Ru5Al6 (Immm) | r2SCAN meta-GGA | formation energy -0.63 eV/atom
Sr6CuFe2WO14 (C2) | r2SCAN+U | formation energy -2.50 eV/atom
Ca2SnSe3 (C2/m) | r2SCAN meta-GGA | formation energy -1.65 eV/atom
Mn2FeGaAl2 (P4/mmm) | r2SCAN meta-GGA | formation energy -0.25 eV/atom
Y2Zr2O7 (Fd-3m) | DFT (PBEsol) | formation energy -3.55 eV/atom [experiment: Y2Zr2O7 (Fm-3m): formation enthalpy = -985.18 kcal/mol (298 K)]
La2AlRuO6 (P21/c) | r2SCAN meta-GGA | formation energy -2.98 eV/atom
Ba3Y2O5F2 (I4/mmm) | r2SCAN meta-GGA | formation energy -3.58 eV/atom
rock-salt thorium monophosphide | r2SCAN meta-GGA | formation energy -1.74 eV/atom [experiment: formation enthalpy = -361.3 kJ/mol (298 K, relative to white phosphorus)]
Nd2Ir2O7 (neodymium iridate) (Imm2), no spin | r2SCAN meta-GGA | formation energy -2.15 eV/atom
Pt7In16 (Fm-3m), no spin | r2SCAN meta-GGA | formation energy -0.54 eV/atom
Mg3HgSn4As8 (P-4) | r2SCANh | formation energy -0.34 eV/atom
ordered RuTe1.75Se0.25 (R3) | r2SCAN+rVV10 | formation energy -0.41 eV/atom
Ba2V2O5 (P4/mmm) | r2SCAN meta-GGA | formation energy -2.77 eV/atom
V2CrB6 (P6/mmm), no spin | r2SCAN meta-GGA | formation energy -0.59 eV/atom
TaS (tantalum monosulfide) (P21/m) | r2SCAN+rVV10 | formation energy -0.75 eV/atom
AcTiGe3 (P63/mmc) | r2SCAN meta-GGA | formation energy -0.73 eV/atom
Fe4BAs2 (I4/mcm) | r2SCAN meta-GGA | formation energy -0.09 eV/atom
NiHf3S6 (C2/m) | r2SCAN meta-GGA | formation energy -1.58 eV/atom
Ti5PtB8 (Pmmm) | r2SCAN meta-GGA | formation energy -1.07 eV/atom
Li6InN3 (P-1) | r2SCAN meta-GGA | formation energy -0.42 eV/atom
LiRh8CuIn10 (P4/m) | r2SCAN+rVV10 | formation energy -0.45 eV/atom
CdI2-type germanium disulphide | vdW-DF-cx | formation energy -0.29 eV/atom [experiment: GeS2 (P21/c): formation enthalpy = -125 kJ/mol (at 298 K, by fluorine bomb calorimetry)]
Hf3Sn2C2 (R-3m) | r2SCAN meta-GGA | formation energy -0.66 eV/atom
scheelite-type strontium tungsten oxide | r2SCAN meta-GGA | formation energy -2.89 eV/atom [experiment: formation enthalpy = -393 kcal/mol (298 K)]
PaCo5H2 (Cmmm) | r2SCAN meta-GGA | formation energy -0.02 eV/atom
defect chalcopyrite cadmium aluminum sulfide | r2SCAN+rVV10 | formation energy -1.16 eV/atom
TiTa3S6 (P63/mcm) | rev-vdW-DF2 | formation energy -1.31 eV/atom
A15 V3Ni | r2SCAN meta-GGA | formation energy -0.17 eV/atom
Na3CuO2 (Ibam) | r2SCAN meta-GGA | formation energy -1.23 eV/atom
KAlTe2 (Fdd2) | r2SCAN+rVV10 | formation energy -0.91 eV/atom
Mg10Ni3O16 (Pmmn) | HSE06 hybrid DFT | formation energy -2.20 eV/atom
Ga2Te3 (Imm2) | r2SCAN meta-GGA | formation energy -0.39 eV/atom [experiment: Ga2Te3 (α, F-43m): formation enthalpy = -239 kJ/mol]